| Compound | Symmetry | Case | Method | Atomic volume [Å3/atom] | measured |
|---|---|---|---|---|---|
| Lu3O4Br | Cmcm | - | DFT-r2SCAN | 16.2 | - |
| Li2MgHfNb2W3O18 | P3 | - | DFT-r2SCAN | 11.9 | - |
| Ti4CP3 | P63/mmc | - | DFT-PBEsol | 13.6 | - |
| Ti2Ta2O9 | C2/m | - | DFT-HSE06 | 12.6 | - |
| RbTaVO5F | Cc | no spin | DFT-r2SCAN | 15.4 | - |
| CaPt2O4 | P42/mmc | - | DFT-PBEsol | 13.0 | - |
| MgBe3S4 | I-42m | - | DFT-r2SCAN | 16.3 | - |
| InMo3Tc3Se8 | R3 | - | r2SCAN+rVV10 | 20.8 | - |
| AgAuSb2Te4 | C2/c | - | DFT-r2SCAN | 31.7 | - |
| β-ZrMo2O8 | - | - | DFT-HSE06 | 13.1 | volume = 13.00 Å³/atom (diffraction) |
| CsNbB2O6 | Pmn21 | - | DFT-r2SCAN | 14.8 | volume = 14.58 Å³/atom (diffraction) |
| RbMnZrF7 | Cmcm | - | r2SCAN+U+rVV10 | 14.9 | RbMnZrF7 (P21/m): volume = 15.07 Å³/atom (293 K, diffraction) |
| Bi4TaO4(AsO4)3 | P-4 | - | r2SCAN+rVV10 | 12.8 | - |
| LaY2Ga | P4/mmm | - | DFT-r2SCAN | 28.9 | - |
| CuIrTe2 | P-3m1 | - | DFT-PBEsol | 20.0 | - |
| Ti3Ta2V4WO20 | Cmm2 | - | r2SCAN+U | 10.8 | - |
| LiMnRu8 | P-6m2 | - | DFT-r2SCAN | 13.6 | - |
| CdSb-type ZnAs | - | - | r2SCAN+rVV10 | 19.1 | volume = 19.49 Å³/atom (300 K, diffraction) |
| Rb2Li2Mg3H3F7 | I4mm | - | r2SCAN+rVV10 | 11.7 | - |
| HfZr5N8 | Cm | - | DFT-r2SCAN | 12.2 | - |
| Zr3Sn | Pm-3m | - | r2SCAN+rVV10 | 22.1 | Zr3Sn (Pm-3n): volume = 22.31 Å³/atom (diffraction) |
| La2Pt2O7 | Fd-3m | - | DFT-HSE06 | 13.1 | - |
| CdSnP2 | P-4m2 | - | r2SCAN+rVV10 | 25.1 | - |
| rock-salt YTe | Fm-3m | - | DFT (LDA) | 27.4 | volume = 28.30 Å³/atom (diffraction) |